When AuAgGa2 [Fm-3m] (at 6 GPa) is calculated with GGA-PBE, the mean density of states in a window of roughly ±0.2 eV centred on EF is 0.375 states/eV per atom and the mean magnitude of the group velocity on the Fermi surface is 11.26 10⁵ m/s. We ran WC on ordered Ge0.75Sn0.25 [#160] and found that its computed band gap Eg is 0.0 eV. When EuBi2O4Br [P4/mmm] (-2.4% biaxial strain in the (001) plane) is calculated with GGA-PBE, the out-of-plane strain normal to (001) is 1.857 %. We ran DFT-LDA on LiIn [#227] and found that its average volume per atom is 19 Å^3/atom. When LiIn (Fd-3m) is measured, the volume is 19.53 Å³/atom (diffraction). When ordered Sn0.2Ge0.1Si0.7 [#44] (+3% shear strain between [001] and [100]) is calculated with r²SCAN, the nearest-neighbor distance averaged over all atoms is 2.417 angstrom, the minimum first-shell distance around Si is 2.372 angstrom and the longest Si bond length in the first coordination shell is 2.571 angstrom. When ordered AlAs0.25Sb0.75 [#8] (at 0.5 GPa) is calculated with GGA-PBEsol (remark: doubtful), the effective mass of electrons is 0.12 m0. We ran GGA-PBE on WTi4C5 [#166] and found that its mean density of states in a window of roughly ±0.2 eV centred on EF is 0.245 states/eV per atom. When MgCdCoO3 [#156] is calculated with MACE-MPA-0 (machine-learned potential) (remark: without LO-TO splitting), the highest optical phonon frequency at Γ is 559 cm⁻¹. We ran DFT-LDA on ordered Sr0.5Ba0.5HfO3 [#123] and found that its a is 4.090 angstrom, its unit cell dimension c is 8.179 angstrom, its crystal density is 8.228 g cm⁻³, its nearest-neighbor distance averaged over all atoms is 2.206 angstrom, its minimum first-shell distance around Sr is 2.857 angstrom and its longest Sr bond length in the first coordination shell is 2.892 angstrom. When CaHgH3F [#38] is calculated with PBE+D3(BJ), the lowest optical-branch frequency at the BZ center (negative for an imaginary mode) is -1420 cm⁻¹. We ran GGA-PBE on Mg3Be3Zn2S8 [#12] (at 8 GPa) and found that its average volume per atom is 15 Å^3/atom. When B2 ruthenium monoaluminide [#221] (+0.5% biaxial strain in the (111) plane) is calculated with GGA-PBEsol (remark: without LO-TO splitting), the highest optical phonon frequency at Γ is 326 cm⁻¹. When K3BaSe2Br [#123] is calculated with GGA-PBEsol (remark: without LO-TO splitting), the highest optical phonon frequency at Γ is 140 cm⁻¹. When Ge2BiSbTe5 [#8] (-0.75% biaxial strain in the (001) plane) is calculated with PET-MAD-S 1.6 (machine-learned potential), the strain energy Es is 2.185 meV/atom and the average in-plane stress (tensile positive) is -0.587 GPa. We ran SevenNet-l3i5 (machine-learned potential) on wurtzite indium monophosphide and found that its stiffness matrix element C44 is 32.14 GPa, its Poisson's ratio (Hill) is 0.255, its hardness (Vickers, empirical estimate) is 5.344 GPa, its longitudinal wave velocity of the polycrystalline aggregate is 4.847 km s⁻¹, its vt (polycrystal) is 2.781 km s⁻¹ and its Debye characteristic temperature from elastic data is 308.7 K. Experiment gives InP (F-43m) a Poisson's ratio of 0.292 (isotropic average of measured elastic constants), a longitudinal speed of sound of 5.13 km/s and a Debye temperature of 321 K. Experiment gives InP (sphalerite, F-43m) a Knoop hardness of 535 kgf/mm² (H15 load). Experiment gives InP (zincblende, F-43m) a transverse speed of sound of 3.1 km/s (300 K). When niobium(IV) oxide [#141] (+3% biaxial strain in the (001) plane) is calculated with GGA-PBE, the computed band gap Eg is 0.0 eV. Experimentally, unstrained NbO2 (I41/a) has a band gap of 0.88 eV. When Cd6SeS2Te3 [#157] is calculated with HSE, the computed band gap Eg is 0.9 eV. When Pb3ZrSn2O9 [#25] is calculated with r²SCAN, the average volume per atom is 14 Å^3/atom. We ran GGA-PBE on ordered Sc0.5Ga0.5N [#156] (remark: doubtful: it includes the strain energy of another functional's geometry) and found that its ΔE relative to the P-3m1 configuration is 2.906 meV/atom. We ran GGA-PBE on yttrium dialuminide [#227] and found that its average volume per atom is 20 Å^3/atom. We ran SCAN on Cr2PI [Pmn21] and found that its mean density of states in a window of roughly ±0.2 eV centred on EF is 0.549 states/eV per atom and its largest single-site spin moment (m_max) is 3.528 Bohr magnetons. When LiAg3 [#139] (+1.5% biaxial strain in the (001) plane, other dimensions held) is calculated with SevenNet-0 (machine-learned potential), the strain energy Es is 3.047 meV/atom and the average in-plane stress (tensile positive) is 1.797 GPa. When Ge2Si [#225] (on the lattice of Ni2Si) is calculated with PET-OMat-S (machine-learned potential) (remark: without LO-TO splitting), the highest optical phonon frequency at Γ is 461 cm⁻¹. We ran revPBE on ordered Sc0.75In0.25N [#166] and found that its average volume per atom is 12 Å^3/atom. We ran vdW-DF on MgZn5O6 [P3m1] (+1.6% biaxial strain in the (10-10) plane, other dimensions held) and found that its computed minimum direct band gap is 1.272 eV. When ordered In0.75Ga0.25P [#156] (+2% uniaxial strain along [1-100]) is calculated with r²SCAN, the a is 4.141 angstrom, the unit cell dimension c is 26.87 angstrom, the crystal density is 4.541 g cm⁻³, the nearest-neighbor distance averaged over all atoms is 2.490 angstrom, the minimum first-shell distance around P is 2.372 angstrom and the longest P bond length in the first coordination shell is 2.568 angstrom. We ran DFT-LDA on Cu3S2Se [P-6m2] (-1.2% uniaxial strain along [0001]) and found that its average volume per atom is 17 Å^3/atom. When CuAu-ordered In0.5Ga0.5Sb is calculated with GGA-PBE, the formation energy from the elements is -0.1 eV per atom. We ran r²SCAN on C1b MnPtSb and found that its lowest optical-branch frequency at the BZ center (negative for an imaginary mode) is 159.4 cm⁻¹. When YBi2O4Cl [#123] (+2.25% biaxial strain in the (110) plane) is calculated with GGA-PBEsol, the total (electronic + ionic) dielectric constant is 30. We ran rSCAN on a freestanding sheet of ordered GeS0.5Se1.5 (remark: doubtful) and found that its valence band maximum below the vacuum level is 6.1 eV. When Ba2Hf2Se3Te3 [P-6m2] (at 2 GPa) is calculated with DFT-LDA, the computed band gap Eg is 0.0 eV.